Simulation summary

Pt2Cu (space group P-3m1)
functional: GGA-PBEsol
density: 17.99 g/cm³
mean distance to the nearest neighbour: 2.616 Å
lattice constant a: 2.714 Å
lattice constant c: 6.565 Å
mean distance from the Pt site to its 12 nearest neighbours: 2.723 Å

NbMo3 (space group P2/m)
functional: GGA-PBEsol
density: 10.01 g/cm³
mean distance to the nearest neighbour: 2.728 Å
lattice constant a: 2.739 Å
lattice constant b: 4.471 Å
lattice constant c: 5.239 Å
β of the conventional cell: 100.0 °

Heusler HfInPd2
functional: GGA-PBEsol
density: 12.25 g/cm³
mean distance to the nearest neighbour: 2.814 Å
lattice constant a: 6.498 Å
mean distance from the In site to its 8 nearest neighbours: 2.814 Å
expt.: a = 6.53 Å (polycrystal, powder XRD)

rock-salt SSc, uniaxial [110] strain of +1.5%
functional: GGA-PBEsol
density: 3.732 g/cm³
mean distance to the nearest neighbour: 2.571 Å
shortest distance from S to its first shell of neighbours: 2.571 Å
longest distance from S to its first shell of neighbours: 2.582 Å
mean transverse strain: -0.463 %
expt.: unstrained SSc (Fm-3m): density = 3.59 g/cm³ (pycnometry)

B3N4Sb (space group P-43m, no. 215)
functional: GGA-PBEsol
density: 5.231 g/cm³
mean distance to the nearest neighbour: 1.728 Å
lattice constant a: 4.056 Å
mean distance from the Sb site to its 4 nearest neighbours: 2.029 Å

AlBP2 (space group P-4m2)
functional: GGA-PBEsol
density: 2.636 g/cm³
mean distance to the nearest neighbour: 2.111 Å
lattice constant a: 3.470 Å
lattice constant c: 5.217 Å
mean distance from the P site to its 4 nearest neighbours: 2.178 Å

F4KLi3 (space group Pm-3m, no. 221)
functional: GGA-PBEsol
density: 2.307 g/cm³
mean distance to the nearest neighbour: 2.304 Å
lattice constant a: 4.608 Å
mean distance from Li to its 6 nearest neighbours: 2.304 Å
mean distance from K to its 6 nearest neighbours: 2.304 Å

gamma-CuTi-type AgTi
functional: GGA-PBEsol
density: 7.780 g/cm³
mean distance to the nearest neighbour: 2.822 Å
lattice constant a: 2.876 Å
lattice constant c: 8.039 Å
mean distance from the Ag site to its 12 nearest neighbours: 2.884 Å
expt.: a = 4.11 Å (tP4)